triclinic CuS2C2O6F6 (#2), [010] axis strained uniaxially by -1.5% by r²SCAN+D3(BJ) -> lattice constant a 4.725 Å, lattice constant b 4.798 Å, lattice constant c 10.55 Å, density 2.913 g/cm³, mean distance to the nearest neighbour 1.426 Å, shortest distance from S to its first shell of neighbours 1.433 Å; vs measured: CuS2C2O6F6 (P-1): a = 4.99 Å (synchrotron X-ray powder diffraction, on the paper's own axes)